First-principles data

compound	space group	observed	functional	result
Hg6S2SeTe3	P3m1, #156	-	Stillinger-Weber (force field)	V/N 29.6 Å³ per atom
Hf4CN	I4_1md, #109	-	GGA-PBEsol	bulk modulus 196 GPa
α-MoB	-	formation enthalpy -103.9 kJ/mol (powder, 298 K)	optPBE-vdW	formation energy from the elements -0.46 eV/atom
CH7P7Se4	Pc	-	rVV10	electron effective mass m* 2.08 m₀